formula; symmetry; case; functional; remark; result; lab value
GeSi4; I-4m2; P replacing Ge, substitution level 1/10; HSE06 hybrid DFT; -; "theoretical width of the largest electronic gap close to EF 0.997 eV; theoretical energy separation between the highest filled and lowest empty states 0.000 eV"; Si0.8Ge0.2 (alloy, amorphous): optical gap = 1.62 eV (film, hydrogenated (a-Si1-xGex:H), glow discharge)
Al6BP7; R3m; -; r²SCAN-L; -; "theoretical width of the largest electronic gap close to EF 1.178 eV; theoretical energy separation between the highest filled and lowest empty states 1.178 eV"; -
petedunnite (ZnCaSi2O6); C2/c; In replacing Si, substitution level 1/8; DFT (PBEsol); -; "theoretical width of the largest electronic gap close to EF 3.461 eV; theoretical energy separation between the highest filled and lowest empty states 0.000 eV"; -
KNa2YCl6; R3; neutral Cl vacancy (site 1 of 2), 30-atom cell; AM05; -; "theoretical width of the largest electronic gap close to EF 3.917 eV; theoretical energy separation between the highest filled and lowest empty states 0.768 eV"; -
La2SnO5 (lanthanum tin oxide); Pbam; S replacing O (next to 4 La), substitution level 1/20; HSE06 hybrid DFT; -; "theoretical width of the largest electronic gap close to EF 2.934 eV; theoretical energy separation between the highest filled and lowest empty states 2.934 eV"; -
rhombohedral BiBaO3; -; Se replacing O, substitution level 1/18; r2SCAN meta-GGA; -; "theoretical width of the largest electronic gap close to EF 0.395 eV; theoretical energy separation between the highest filled and lowest empty states 0.395 eV"; -
MgZnSe2; Cm; Ni substituting for Zn (site 1 of 2), under +0.8% of biaxial strain in the (10-10) plane ({211} on the underlying cubic axes), 1 in 8; DFT (PBEsol); -; "theoretical width of the largest electronic gap close to EF 0.557 eV; theoretical energy separation between the highest filled and lowest empty states 0.000 eV"; -
SnGe5Te6; Pm; -; r²SCAN50; -; "theoretical width of the largest electronic gap close to EF 2.288 eV; theoretical energy separation between the highest filled and lowest empty states 2.288 eV"; -
ZnSiO3 ilmenite; -; -; BLYP; -; "theoretical width of the largest electronic gap close to EF 4.145 eV; theoretical energy separation between the highest filled and lowest empty states 4.145 eV"; -
wolframite-type MgWO4; P2/c; -; evGW@r²SCAN; -; "theoretical width of the largest electronic gap close to EF 6.219 eV; theoretical energy separation between the highest filled and lowest empty states 6.219 eV"; band gap = 4.95 eV (77 K, excitation threshold of thermally stimulated luminescence)
CsAlCl4; Pnma; Te substituting for Cl (site 1 of 3), 1 in 32; MS1; -; "theoretical width of the largest electronic gap close to EF 3.534 eV; theoretical energy separation between the highest filled and lowest empty states 0.851 eV"; -
CdHg3Zn2S6 (cadmium mercury zinc sulfide); Cm; neutral vacancy on the Hg sublattice (site 1 of 3), simulation box of 36 atoms; TM; -; "theoretical width of the largest electronic gap close to EF 0.585 eV; theoretical energy separation between the highest filled and lowest empty states 0.000 eV"; -
YFe2O4 (yttrium iron oxide); P2/m; Ga replacing Fe, substitution level 1/8; HISS; doubtful: the cells may differ in a second way, such as a distortion that only some of them made, so their differences needn't come from the stated change; "theoretical width of the largest electronic gap close to EF 2.600 eV; theoretical energy separation between the highest filled and lowest empty states 2.600 eV; maximum local spin moment 4.117 μ_B"; -
TiMnPtAl intermetallic; F-43m; vanadium replacing Ti, substitution level 1/8; r2SCAN meta-GGA; -; "theoretical width of the largest electronic gap close to EF 0.474 eV; theoretical energy separation between the highest filled and lowest empty states 0.000 eV"; -
Ga6AlAs7 (gallium aluminum arsenide); C2; neutral Ga on the As site (site 1 of 4), simulation box of 56 atoms; DFT-LDA; -; "theoretical width of the largest electronic gap close to EF 0.204 eV; theoretical energy separation between the highest filled and lowest empty states 0.000 eV"; -
Pb4SnS5 (lead tin sulfide); C2/m; neutral Cu at an interstitial site, simulation box of 30 atoms; HSE06 hybrid DFT; -; "theoretical width of the largest electronic gap close to EF 0.450 eV; theoretical energy separation between the highest filled and lowest empty states 0.000 eV"; undoped Pb0.8Sn0.2S (alloy, Pnma): band gap = 1.22 eV (295 K, diffuse reflectance)